crystal & symmetry & case & expt. & method & remark & result \\
\hline
ordered In$_{0.5}$Ga$_{0.5}$N & R3m & neutral vacant nitrogen site (VN) (next to 3 Ga and 1 In), 28-atom cell & In0.5Ga0.5N (alloy, wurtzite, P63mc): band gap 1.75 eV (film, 295 K, optical absorption) & LDA & - & computed width of the largest electronic gap close to E$_{F}$ 1.488 eV; computed energy of the lowest unoccupied state relative to the highest occupied state 0.000 eV \\
H4CoO2Br2 & C2/m & neutral Cu interstitial, 27-atom cell & - & HSE12s & doubtful & computed width of the largest electronic gap close to E$_{F}$ 2.252 eV \\
fergusonite lutetium orthoniobate & C2/c & gold incorporated on the niobium sublattice (AuNb), 1 in 4 & - & HSE06 & - & computed width of the largest electronic gap close to E$_{F}$ 3.146 eV; computed energy of the lowest unoccupied state relative to the highest occupied state 3.146 eV \\
As$_{4}$Ga$_{6}$InSb$_{3}$ & P1 & - & - & HSE06 & - & computed width of the largest electronic gap close to E$_{F}$ 0.436 eV; computed energy of the lowest unoccupied state relative to the highest occupied state 0.436 eV \\
As$_{7}$Ga$_{4}$In$_{3}$ & R3 & neutral vacant arsenic site (VAs) (site 2 of 3), 28-atom cell & - & HSE06 & - & computed width of the largest electronic gap close to E$_{F}$ 1.045 eV; computed energy of the lowest unoccupied state relative to the highest occupied state 0.000 eV \\
vanadium(IV) selenide (VSe$_{2}$) & - & 2D form & - & HISS & - & computed width of the largest electronic gap close to E$_{F}$ 1.048 eV; computed energy of the lowest unoccupied state relative to the highest occupied state 1.048 eV; maximum local spin moment 1.285 μB \\
scheelite-type zirconium(IV) silicate & - & hydrogen incorporated on the oxygen sublattice (HO), 1 in 16 & undoped ZrSiO4 (I41/amd): band gap 7.1 eV (estimate from synchrotron-excited luminescence spectra) & r2SCANh & - & computed width of the largest electronic gap close to E$_{F}$ 3.784 eV; computed energy of the lowest unoccupied state relative to the highest occupied state 1.334 eV; net spin magnetisation per cell 1 μB; maximum local spin moment 0.280 μB \\
K2Ag2GeS4 & Fddd & Rb substituting for K, 1 in 8 & - & HSE06 & - & computed width of the largest electronic gap close to E$_{F}$ 2.921 eV; computed energy of the lowest unoccupied state relative to the highest occupied state 2.921 eV \\